Calculated properties

| formula | symmetry | case | theory | remark | result | expt. |
|---|---|---|---|---|---|---|
| AlGa₇N₈ | Cm | at 6 GPa | r²SCAN | - | lattice constant a 21.19 Å; lattice constant b 3.148 Å; lattice constant c 5.452 Å; density 5.924 g/cm³; mean distance to the nearest neighbour 1.915 Å; shortest distance from Al to its first shell of neighbours 1.878 Å | - |
| C9H5N | P-1 | at 3 GPa | r2SCAN+D3(BJ) | - | lattice constant a 3.485 Å; lattice constant b 8.318 Å; lattice constant c 9.926 Å; density 1.541 g/cm³; mean distance to the nearest neighbour 1.145 Å; shortest distance from H to its first shell of neighbours 1.078 Å | - |
| ZnMnIn₂F₆ | Fm3̄m | - | GGA-PBEsol | - | lattice constant a 8.318 Å; density 5.355 g/cm³; mean distance to the nearest neighbour 2.235 Å; shortest distance from Zn to its first shell of neighbours 2.052 Å; longest distance from Zn to its first shell of neighbours 2.052 Å | - |
| triiron tetraselenide | C2/m | -1% uniaxial strain along [100] | GGA-PBEsol | - | lattice constant a 11.66 Å; lattice constant b 3.449 Å; lattice constant c 5.912 Å; density 7.581 g/cm³; mean distance to the nearest neighbour 2.340 Å; shortest distance from Fe to its first shell of neighbours 2.312 Å | Fe3Se4 (C2/m): b = 3.54 Å (diffraction, on the paper's own axes); unstrained Fe3Se4 (monoclinic, pseudo NiAs type, C2/m): density 6.52 g/cm³ (powder, 293 K, X-ray density from cell, neutron diffraction) |
| TiV5W2 | I4/mmm | - | r²SCAN | - | lattice constant a 6.117 Å; lattice constant c 6.111 Å; density 9.735 g/cm³; mean distance to the nearest neighbour 2.648 Å | - |
| Rh₃ReCa₂ | R3̄m | - | GGA-PBEsol | - | lattice constant a 5.532 Å; lattice constant c 11.97 Å; density 9.028 g/cm³; mean distance to the nearest neighbour 2.689 Å | - |
| ZnAg₂SiS₄ | I4̄ | -3% biaxial strain in the (001) plane | HSE06 | - | lattice constant a 5.542 Å; lattice constant c 10.73 Å; density 4.408 g/cm³; mean distance to the nearest neighbour 2.256 Å; shortest distance from Zn to its first shell of neighbours 2.344 Å; longest distance from Zn to its first shell of neighbours 2.344 Å | unstrained ZnAg2SiS4 (monoclinic, Pc): density 4.366 g/cm³ (calculated from X-ray cell) |
| VFeRhPt | Pmmm | at 6 GPa | GGA-PBEsol | doubtful | lattice constant a 3.660 Å; lattice constant b 3.711 Å; lattice constant c 3.776 Å; density 13.11 g/cm³; mean distance to the nearest neighbour 2.606 Å; shortest distance from V to its first shell of neighbours 2.606 Å | - |
| Cu₃Fe₅Gd₂Li₂ | Pmmm | - | PBE+U | - | lattice constant a 4.154 Å; lattice constant b 4.976 Å; lattice constant c 8.772 Å | - |
| InPt₄La₂Si₃ | P4̄m2 | - | r²SCAN | - | lattice constant a 4.335 Å; lattice constant c 10.29 Å; density 10.80 g/cm³; mean distance to the nearest neighbour 2.636 Å; shortest distance from In to its first shell of neighbours 2.640 Å; longest distance from In to its first shell of neighbours 2.640 Å | - |
| Cr₄SbP₇ | P1 | at 20 GPa | r²SCAN | - | lattice constant a 4.331 Å; lattice constant b 5.934 Å; lattice constant c 6.295 Å; density 6.175 g/cm³; mean distance to the nearest neighbour 2.266 Å; shortest distance from Sb to its first shell of neighbours 2.289 Å | - |
| SiSn | F4̄3m | -0.75% biaxial strain in the (111) plane | r²SCAN | - | lattice constant a 5.991 Å; density 4.534 g/cm³; mean distance to the nearest neighbour 2.592 Å; shortest distance from Si to its first shell of neighbours 2.592 Å; longest distance from Si to its first shell of neighbours 2.602 Å; strain normal to the (111) plane 0.325 % | - |
| Pt₆TiHf₃ | Amm2 | -1% biaxial strain in the (001) plane | r²SCAN | - | lattice constant a 4.794 Å; lattice constant b 4.796 Å; lattice constant c 14.71 Å; density 17.22 g/cm³; mean distance to the nearest neighbour 2.711 Å; shortest distance from Ti to its first shell of neighbours 2.653 Å | - |
| Ti₄NO | I4₁md | - | GGA-PBEsol | - | lattice constant a 6.938 Å; lattice constant c 5.974 Å; density 5.117 g/cm³; mean distance to the nearest neighbour 2.045 Å | - |
| C36H22Br3N10 | P-1 | - | r2SCAN+D3(BJ) | - | lattice constant a 7.060 Å; lattice constant b 7.646 Å; lattice constant c 17.16 Å; density 1.647 g/cm³; mean distance to the nearest neighbour 1.200 Å; shortest distance from N to its first shell of neighbours 1.159 Å | a = 7.238 Å (single crystal, 293 K, single-crystal X-ray diffraction, on the paper's own axes) |
| C₈H₂₆Al₂N₄ | P1̄ | at 6 GPa | r2SCAN+D3(BJ) | - | lattice constant a 5.543 Å; lattice constant b 6.231 Å; lattice constant c 7.981 Å; density 1.509 g/cm³; mean distance to the nearest neighbour 1.172 Å; shortest distance from Al to its first shell of neighbours 1.566 Å | - |